DFT results

Measurements on SiS2 (I-42d) find a volume of 21.34 Å³/atom (diffraction). PET-OMat-S (machine-learned potential) predicts that tetragonal silicon(IV) sulfide has a V/N of 23.3 Å^3/atom.